Computed values

1. ordered Zr0.5Ti0.5SnS4, two-dimensional crystal, biaxial strain ε∥ = +3%: r²SCAN theoretical band gap 0.62 eV
2. Ge3Si3N8 (Pm), -0.75% biaxial strain in the (001) plane: MACE-MPA-0 (machine-learned potential) strain-induced change in total energy 1.543 meV/atom, half-trace of the in-plane stress tensor (compression negative) -2.853 GPa
3. monoclinic LiCrSSe (Cm): PET-OMat-S (machine-learned potential) cell volume per atom 17.2 Å3/atom
4. orthorhombic SiC (Amm2), +3% biaxial strain in (001), no Poisson relaxation: non-SCC DFTB (tight binding) strain-induced change in total energy 26.41 meV/atom, half-trace of the in-plane stress tensor (compression negative) 11.02 GPa
5. GaP, -2% isotropic strain within the (001) plane: GFN1-xTB (tight binding) (remark: without LO-TO splitting) ω_max(Γ) 313 cm^-1 [experiment: unstrained GaP (F-43m): highest zone-centre phonon = 366 cm⁻¹ (300 K, infrared reflectivity)]
6. GeSiO4 (Cmmm), -1.5% biaxial strain in the (001) plane: PET-OMat-S (machine-learned potential) strain-induced change in total energy 5.042 meV/atom, half-trace of the in-plane stress tensor (compression negative) -6.317 GPa
7. orthorhombic FePd2Pt (Fmmm), magnetic ordering: ferromagnetic: BLYP theoretical band gap 0.00 eV
8. cubic Ta4Al3Ru (Im-3m), constrained to the Sc4Al3Ru lattice: PET-OMat-S (machine-learned potential) elastic stiffness c11 13.13 GPa, elastic stiffness c12 163.2 GPa, elastic stiffness c44 4.16 GPa
9. tetragonal ordered Ga0.5Al0.5P (P-4m2), -0.75% strain applied along the [001] axis: PBEsol (remark: without LO-TO splitting) ω_max(Γ) 436 cm^-1
10. monoclinic ordered CoAuIn1.5Al1.5 (Pm), -2.4% isotropic strain within the (001) plane: MACE-MPA-0 (machine-learned potential) cell volume per atom 17.5 Å3/atom
11. 2H-Ag, -1.5% isotropic strain within the (11-20) plane: PBEsol N(E) within ~0.2 eV of EF 0.284 states/eV per atom, average Fermi velocity 12.89 10⁵ m/s, strain-induced change in total energy 4.198 meV/atom, half-trace of the in-plane stress tensor (compression negative) -2.487 GPa
12. WMo3S3Te5 (Cm): r²SCAN+rVV10 minimum first-shell distance around W 2.381 Å, distance from W to its farthest first-shell neighbor 2.381 Å
13. SnPtS4, two-dimensional crystal, +3% uniaxial strain along the shortest lattice vector: BLYP EA 4.86 eV
14. monoclinic MgSn3O4 (Cm): r²SCAN+rVV10 (remark: without LO-TO splitting) ω_max(Γ) 597 cm^-1
15. monoclinic AgAlW2O8 (C2/c): PBEsol enthalpy of formation -2.12 eV/atom
16. orthorhombic ordered Mg0.5Cd0.5S0.5Se0.5 (Pmm2): LAK theoretical smallest valence-to-conduction band gap at the same k-point 2.567 eV
17. monoclinic ordered Sc0.75Al0.25N (Pm): SevenNet-l3i5 (machine-learned potential) cell volume per atom 12.8 Å3/atom
18. In2GaP3 (Imm2), -1.6% uniaxial strain along [001]: r²SCAN (remark: without LO-TO splitting) ω_max(Γ) 367 cm^-1
19. 2H-CuGaO2 (P63/mmc), -1% biaxial strain in the (0001) plane: r²SCAN cell volume per atom 10.7 Å3/atom [experiment: unstrained CuGaO2 (R-3m): volume = 11.32 Å³/atom (diffraction)]
20. tetragonal ordered Ba0.5Sr0.5TiO3 (P4/mmm), constrained to the BaCaTi2O6 lattice: PBEsol compression modulus 198 GPa
21. trigonal TiNbFe4 (P3m1): PBE enthalpy of formation -0.21 eV/atom
22. orthorhombic ordered HgS0.5Se0.5 (Pmm2), constrained to the Pb2SSe lattice: vdW-DF2 (remark: doubtful) N(E) within ~0.2 eV of EF 0.103 states/eV per atom
23. Cu4ICl3 (P-43m), -3% biaxial strain in the (111) plane: LDA cell volume per atom 19.2 Å3/atom
24. orthorhombic CaCl2 (Pnnm): PBEsol unit-cell edge length a 6.189 Å, unit-cell parameter b 6.414 Å, unit cell dimension c 4.124 Å, density 2.251 g/cm³, mean nearest-neighbour distance 2.716 Å [experiment: a = 6.261, b = 6.429, c = 4.167 Å (298 K, X-ray powder diffraction, on the paper's own axes), density = 2.2 g/cm³ (hydrophilite, X-ray)]